We ran r2SCAN+rVV10 on Rb2LiAuI6 (space group I4/mmm) and found that its cell volume per atom is 39.6 Å^3/atom.
We ran r2SCAN+rVV10 on CoO(OH) (cobalt oxyhydroxide) (space group P2_1/c) and found that its cell volume per atom is 6.8 Å^3/atom. Measurements on CoO(OH) (P63/mmc) find a volume of 7.77 Å³/atom (diffraction).